{"formula": "BaMg₂Au₄Zn", "sg": "R3̄m, #166", "xc": "PET-OMAD-S (machine-learned potential)", "polycrystalline shear modulus in the Voigt-Reuss-Hill approximation [GPa]": 19.07, "Young's modulus (Voigt–Reuss–Hill average) [GPa]": 51.99, "elastic constant C11 [GPa]": 102.3, "elastic constant C12 [GPa]": 55.50, "elastic constant C13 [GPa]": 43.27, "elastic constant C33 [GPa]": 85.61}
{"formula": "SrCoAsO₆", "sg": "P312, #149", "xc": "PBEsol", "polycrystalline shear modulus in the Voigt-Reuss-Hill approximation [GPa]": 52.22, "Young's modulus (Voigt–Reuss–Hill average) [GPa]": 136.2, "elastic constant C11 [GPa]": 242.2, "elastic constant C12 [GPa]": 109.4, "elastic constant C13 [GPa]": 63.85, "elastic constant C33 [GPa]": 141.0}
{"formula": "MgY₂CoC", "sg": "P4/mmm, #123", "xc": "PET-OMat-S (machine-learned potential)", "polycrystalline shear modulus in the Voigt-Reuss-Hill approximation [GPa]": 46.62, "Young's modulus (Voigt–Reuss–Hill average) [GPa]": 119.3, "elastic constant C11 [GPa]": 178.2, "elastic constant C12 [GPa]": 19.83, "elastic constant C13 [GPa]": 45.18, "elastic constant C33 [GPa]": 255.9}
{"formula": "MgSiSbAs", "sg": "I2₁2₁2₁, #24", "xc": "PET-OMAD-S (machine-learned potential)", "polycrystalline shear modulus in the Voigt-Reuss-Hill approximation [GPa]": 21.10, "Young's modulus (Voigt–Reuss–Hill average) [GPa]": 55.61, "ν (Hill average)": 0.318, "longitudinal sound speed in the polycrystalline material [km s⁻¹]": 4.490, "transverse elastic wave velocity in the polycrystal [km s⁻¹]": 2.320, "Debye temperature Θ_D from the average sound velocity [K]": 259.8}
{"formula": "Nb₆Mo₅Cu", "sg": "Immm, #71", "xc": "PET-OMat-S (machine-learned potential)", "polycrystalline shear modulus in the Voigt-Reuss-Hill approximation [GPa]": 63.27, "Young's modulus (Voigt–Reuss–Hill average) [GPa]": 171.6, "ν (Hill average)": 0.356, "longitudinal sound speed in the polycrystalline material [km s⁻¹]": 5.578, "transverse elastic wave velocity in the polycrystal [km s⁻¹]": 2.636, "Debye temperature Θ_D from the average sound velocity [K]": 345.3}
{"formula": "Ca2RhZn3", "sg": "P63/mmc", "xc": "MACE-MPA-0 (machine-learned potential)", "polycrystalline shear modulus in the Voigt-Reuss-Hill approximation [GPa]": 27.07, "Young's modulus (Voigt–Reuss–Hill average) [GPa]": 70.05, "elastic constant C11 [GPa]": 81.00, "elastic constant C12 [GPa]": 37.80, "elastic constant C13 [GPa]": 43.29, "elastic constant C33 [GPa]": 104.8}
{"formula": "Ir₄CuNi₃", "sg": "Fmm2, #42", "xc": "PET-OMat-S (machine-learned potential)", "polycrystalline shear modulus in the Voigt-Reuss-Hill approximation [GPa]": 94.69, "Young's modulus (Voigt–Reuss–Hill average) [GPa]": 252.1, "maximum phonon frequency at Γ (simulation cell) [1/cm]": 247.8, "excess enthalpy over a mechanical mixture of Pmmn IrNi and Pmmn IrCu [meV/atom]": 9.465, "ν (Hill average)": 0.331, "longitudinal sound speed in the polycrystalline material [km s⁻¹]": 4.824}
{"formula": "CaRuRhC₂", "sg": "I4̄m2, #119", "xc": "PET-OMAD-S (machine-learned potential)", "polycrystalline shear modulus in the Voigt-Reuss-Hill approximation [GPa]": 58.20, "Young's modulus (Voigt–Reuss–Hill average) [GPa]": 151.3, "elastic constant C11 [GPa]": 307.6, "elastic constant C12 [GPa]": 160.8, "elastic constant C13 [GPa]": 50.19, "elastic constant C33 [GPa]": 140.0}
{"formula": "Cu₂SiTe₄", "sg": "I4̄2m, #121", "xc": "PET-MAD-S 1.6 (machine-learned potential)", "polycrystalline shear modulus in the Voigt-Reuss-Hill approximation [GPa]": 9.98, "Young's modulus (Voigt–Reuss–Hill average) [GPa]": 27.38, "elastic constant C11 [GPa]": 40.56, "elastic constant C12 [GPa]": 28.48, "elastic constant C13 [GPa]": 33.54, "elastic constant C33 [GPa]": 55.23}
{"formula": "MgZnPt₆", "sg": "Fm3̄m, #225", "xc": "PET-OMat-S (machine-learned potential)", "polycrystalline shear modulus in the Voigt-Reuss-Hill approximation [GPa]": 64.40, "Young's modulus (Voigt–Reuss–Hill average) [GPa]": 173.4, "maximum phonon frequency at Γ (simulation cell) [1/cm]": 277.5, "excess enthalpy over a mechanical mixture of Pm3̄m MgPt₃ and Pm3̄m ZnPt₃ [meV/atom]": 1.608, "ν (Hill average)": 0.346, "longitudinal sound speed in the polycrystalline material [km s⁻¹]": 4.006}
{"formula": "Cd₂STe", "sg": "I4̄2d, #122", "xc": "PET-OMat-S+D3(BJ) (machine-learned potential)", "polycrystalline shear modulus in the Voigt-Reuss-Hill approximation [GPa]": 12.98, "Young's modulus (Voigt–Reuss–Hill average) [GPa]": 35.65, "elastic constant C11 [GPa]": 57.05, "elastic constant C12 [GPa]": 41.91, "elastic constant C13 [GPa]": 42.24, "elastic constant C33 [GPa]": 55.42}
{"formula": "Cd₃Se₂S", "sg": "F222, #22", "xc": "Stillinger-Weber (force field)", "polycrystalline shear modulus in the Voigt-Reuss-Hill approximation [GPa]": 34.25, "Young's modulus (Voigt–Reuss–Hill average) [GPa]": 85.33, "ν (Hill average)": 0.246, "longitudinal sound speed in the polycrystalline material [km s⁻¹]": 4.312, "transverse elastic wave velocity in the polycrystal [km s⁻¹]": 2.504, "Debye temperature Θ_D from the average sound velocity [K]": 276.7}
{"formula": "scandia (Sc₂O₃)", "sg": "R3̄c, #167", "xc": "PBEsol", "polycrystalline shear modulus in the Voigt-Reuss-Hill approximation [GPa]": 84.96, "Young's modulus (Voigt–Reuss–Hill average) [GPa]": 221.4, "elastic constant C11 [GPa]": 326.8, "elastic constant C12 [GPa]": 161.4, "elastic constant C13 [GPa]": 119.2, "elastic constant C33 [GPa]": 254.8, "expt.": "Sc2O3 (Ia-3): shear modulus = 90.52 GPa (sonic resonance), Young's modulus = 229 GPa (powder, sonic resonance)"}
{"formula": "La₃Y₂LuO₉", "sg": "P3m1, #156", "xc": "MACE-MPA-0+D3(BJ) (machine-learned potential)", "polycrystalline shear modulus in the Voigt-Reuss-Hill approximation [GPa]": 30.53, "Young's modulus (Voigt–Reuss–Hill average) [GPa]": 82.84, "elastic constant C11 [GPa]": 126.2, "elastic constant C12 [GPa]": 86.86, "elastic constant C13 [GPa]": 45.60, "elastic constant C33 [GPa]": 281.0}
{"formula": "Mg4PbSe5", "sg": "Imm2", "xc": "PBEsol", "polycrystalline shear modulus in the Voigt-Reuss-Hill approximation [GPa]": 6.32, "Young's modulus (Voigt–Reuss–Hill average) [GPa]": 18.07, "ν (Hill average)": 0.429}
{"formula": "Au₈In", "sg": "C2/m, #12", "xc": "PET-MAD-S 1.6 (machine-learned potential)", "polycrystalline shear modulus in the Voigt-Reuss-Hill approximation [GPa]": 17.68, "Young's modulus (Voigt–Reuss–Hill average) [GPa]": 50.37, "ν (Hill average)": 0.424, "longitudinal sound speed in the polycrystalline material [km s⁻¹]": 2.801, "transverse elastic wave velocity in the polycrystal [km s⁻¹]": 1.016, "Debye temperature Θ_D from the average sound velocity [K]": 130.6}